| Crystal | Symmetry | System | Functional | Calculated lowest direct band-gap energy E_dir [eV] | experimental value |
|---|---|---|---|---|---|
| rhombohedral Ga2Al2P3N | R3m | - | SCAN | 0.644 | - |
| monoclinic RbLiCd3O4 | Cm | under uniaxial strain of +1% in the [010] direction, other dimensions fixed | DD-r2SCANH | 2.851 | - |
| rhombohedral Be3Zn2SeTe4 | R3m | - | rev-vdW-DF2 | 1.184 | - |
| monoclinic Sr2ScNbO6 | C2/m | - | HSE06 hybrid DFT | 4.573 | - |
| monoclinic YScAl2N4 | C2/m | biaxially strained by +1.5% in the (001) plane | RS-DDH | 2.606 | - |
| monoclinic AgPO3 | C2/m | - | DFT-LDA | 0.789 | - |
| cubic diamond (C) | - | under uniaxial strain of +2.4% in the [111] direction, other dimensions fixed | DFT-LDA | 5.054 | C (Fd-3m): smallest direct gap 7.06 eV (extrapolated to 0 K, by spectroscopic ellipsometry, on type IIa diamond, or 7.14 eV by another analysis of the spectra) |
| monoclinic HgCu3O2 | P2 | - | HSE06 hybrid DFT | 0.676 | - |